{"formula": "CdCl2", "sg": "R-3m", "case": "sheet, 1 layer", "xc": "PBE+SOC", "theoretical band gap E_g [eV]": 3.9, "observed": "bulk CdCl2 (R-3m): band gap 6.4 eV (single crystal, near-normal-incidence reflectance)"}